Simulation summary

A K atom occupying a Rb lattice site in RbGaCr2O8 (C2/m) (site fraction 1/4) was studied in r2SCAN, where its substitutional energy equals 0.10 eV.
Within r2SCAN+SOC, In2ZnPdPt2Hf3 (Amm2) (remark: doubtful: it includes the strain energy of another functional's geometry) is found to have a formation energy from the elements of -0.81 eV per atom.
Within LAK, the (010) facet of Sn2HfGeO8 (Cmmm) (10.0 Å thick film) is found to have an ionization potential (IP) of 7.47 eV.
The (10-11) facet of Ni2PtCo2 (R-3m) (6.7 Å thick film) was studied in r2SCAN+rVV10, where its average DOS within approximately ±0.2 eV of the Fermi level equals 0.971 states/eV per atom, its spin polarization near E_F equals -66.49 % and its max. atomic spin moment m_s equals 2.161 μ_B.
Zn4PdPt5 (P4/mmm) was studied in BEEF-vdW, where its average DOS within approximately ±0.2 eV of the Fermi level equals 0.404 states/eV per atom.
The (010) facet of Hg2CdTe3 (Cc) (6.9 Å thick film) was studied in r2SCAN, where its EA equals 3.91 eV.
Within PET-OMAD-S (machine-learned potential), the Y(Pt)^{0} defect in BiPt2Y2 (P4/mbm) (30 atoms per supercell, pure elements as reference) is found to have a ΔE_f of 2.65 eV.
Within r2SCAN, AlMg3Co6Si2 (Immm) is found to have an average DOS within approximately ±0.4 eV of the Fermi level of 0.295 states/eV per atom, a Voigt–Reuss–Hill shear modulus of 121.2 GPa, an aggregate Young's modulus Y (VRH) of 295.3 GPa, an energy relative to the composition-weighted average of Co2MgSi and Co2MgAl in their Fm-3m forms of -23.39 meV atom⁻¹, a Hill-averaged Poisson ratio of 0.218 and a longitudinal wave velocity of the polycrystalline aggregate of 7.397 km/s.
The (100) facet of Pt2GeSn (Pmmn) (6.0 Å thick film) was studied in r2SCAN, where its surface formation energy equals 1.09 J/m².
TaNi2AlGe2 (I4mm) was studied in HSE06, where its average DOS within approximately ±0.4 eV of the Fermi level equals 0.281 states/eV per atom.
Experimentally, Zn4CdS5 (alloy, F-43m) has a band gap of 3.25 eV (film, 190 nm, optical absorption). The Cd(Zn)^{0} defect (site 1 of 4) in Zn4CdS5 (Cm) (30-atom supercell) was studied in WC, where its theoretical largest E_g near the Fermi energy equals 1.586 eV and its theoretical electronic gap between occupied and empty levels equals 1.586 eV.
The K(Sr) defect in In3Pd4CaSr2 (C222) (on 1 of 6 sublattice sites) was studied in r2SCAN, where its lattice constant a equals 6.691 Å, its b-axis lattice constant equals 6.702 Å, its lattice constant c equals 10.93 Å, its ⟨d_NN⟩ (dopant site, 17-fold coordination) equals 3.631 Å and its relative variation of the volume per atom equals 0.115 %.